Simulation summary

When InCuLi2 (#216) is calculated with DFT (PBEsol) (remark: without LO-TO splitting), the top optical phonon is 398 cm-1.
We ran HSE06 hybrid DFT on CoRh2Ta (#40) and found that its energy of formation is -0.38 eV/atom.
When PbK2Br4 (#12) is calculated with vdW-DF3-opt2 (remark: doubtful: it includes the strain energy of another functional's geometry), the energy of formation is -1.62 eV/atom.
We ran SevenNet-l3i5 (machine-learned potential) on Cd2Ba2Sb2O (#139) and found that its lowest optical phonon at the zone centre (negative if imaginary) is -35.61 cm⁻¹.
When In4Y2O9 (#8) (+1% biaxial strain in the (001) plane) is calculated with r2SCAN meta-GGA, the lattice constant a is 14.02 Å, the lattice constant b is 3.400 Å, the lattice constant c is 8.374 Å, the density is 6.655 g/cm³, the mean distance to the nearest neighbour is 2.163 Å and the shortest distance from Y to its first shell of neighbours is 2.179 Å.
We ran rev-vdW-DF2 on Ac2SiCl2 (#164) and found that its energy of formation is -1.71 eV/atom.
When CaTiPb2O6 (F-43m) is calculated with SevenNet-l3i5 (machine-learned potential), the lowest optical phonon at the zone centre (negative if imaginary) is -207.3 cm⁻¹.
We ran evGW@r2SCAN on TlKO (#12) (+1.6% uniaxial strain along [100]) and found that its calculated smallest direct gap is 3.091 eV.
We ran HSE06 hybrid DFT on Zr3Si2GeN8 (#8) (at 10 GPa) and found that its calculated band gap is 1.53 eV.
We ran DFT (PBEsol) on Ga3CoSc3Ge2 (#189) (-1.5% uniaxial strain along [1-100]) and found that its volume is 16.2 Å³/atom.
We ran r2SCAN meta-GGA on SnHf3Ba4O12 (#123) and found that its density is 8.068 g/cm³, its mean distance to the nearest neighbour is 2.245 Å, its lattice constant a is 4.161 Å, its lattice constant c is 16.59 Å and its mean distance from the Sn site to its 4 nearest neighbours is 2.069 Å.
When Ag3K3SbAs (#160) is calculated with HSE06 hybrid DFT, the calculated band gap is 1.88 eV.
When Zr2TiNi2Si3 (Cmc21) is calculated with MACE-MPA-0 (machine-learned potential), the energy of formation is -0.87 eV/atom.
When antifluorite K2ReCl6 (Fm-3m) is calculated with HSE06 hybrid DFT (remark: not the ground state), the calculated band gap is 2.83 eV.
We ran DFT (PBEsol) on La5CaS8 (#82) and found that its calculated band gap is 0.00 eV.
When Pt4Cu3Al (I4/mmm) is calculated with HSE06 hybrid DFT, the calculated band gap is 0.00 eV.
When CsCl-type lead selenide is calculated with SCAN, the volume is 26.3 Å³/atom. When PbSe (Fm-3m) is measured, the volume is 28.71 Å³/atom (diffraction).
We ran HSE06 hybrid DFT on AlLuH6 (#166) (at 8 GPa) and found that its calculated smallest direct gap is 3.825 eV.
We ran DFT-LDA on HfSi2O6 (#5) and found that its volume is 14.7 Å³/atom.
When VGe2 (vanadium digermanide) (#180) is calculated with PET-OMAD-S (machine-learned potential), the volume is 14.2 Å³/atom.
We ran r2SCAN meta-GGA on WMoHfN3 (#44) (at 2.5 GPa) and found that its density of states within about 0.2 eV of the Fermi level is 0.492 states/eV per atom.
We ran optB88-vdW on Ni4Pd3Pt (#139) and found that its net moment is 0.50 μB/atom.
We ran MS2 on SnCd2GeAs4 (#42) and found that its density of states within about 0.4 eV of the Fermi level is 0.140 states/eV per atom.
We ran DFT (PBEsol) on Zr2VAl3 (R-3m) (spins alternating (10-10) planes) and found that its calculated band gap is 0.00 eV.
We ran r2SCAN meta-GGA on α-lithium nitride (-2% biaxial strain in the (0001) plane) and found that its static permittivity is 9.4. Experiment gives unstrained Li3N (P6/mmm) a static permittivity of 6 (along c, infrared reflectivity).
We ran mBEEF on NiPtCoSi3 (#25) and found that its energy of formation is -0.30 eV/atom.
We ran r2SCAN+D3(BJ) on CdSbO2F (#11) (-1% uniaxial strain along [010]) and found that its volume is 15.4 Å³/atom.
We ran r2SCAN meta-GGA on zinc-blende aluminum arsenide (#216) and found that its mean electronic relative permittivity is 8.209, its long-wavelength refractive index (mean over directions) is 2.865 and its birefringence (extraordinary less ordinary index) is 0.000. In experiments on AlAs (F-43m), the electronic permittivity is 8.16 and the refractive index is 3.178 (zincblende, at 573 nm).
When Sn6Al2PN (C2/m) is calculated with DFT (PBEsol), the volume is 21.6 Å³/atom.
When paramontroseite vanadium dioxide (#62) (-2.4% biaxial strain in the (010) plane) is calculated with DFT (PBEsol), the volume is 10.0 Å³/atom. Experiment gives unstrained VO2 (Pnma) a volume of 11.21 Å³/atom (diffraction).
We ran PET-OMAD-S (machine-learned potential) on Cu15Pt (#187) and found that its volume is 11.6 Å³/atom.
We ran SevenNet-0 (machine-learned potential) on Li2K2SeTe (#99) and found that its elastic constant C44 is 9.69 GPa, its Poisson's ratio (Hill average) is 0.260, its longitudinal speed of sound in a polycrystal is 3.314 km/s, its transverse speed of sound in a polycrystal is 1.887 km/s and its elastic Debye temperature is 206.5 K.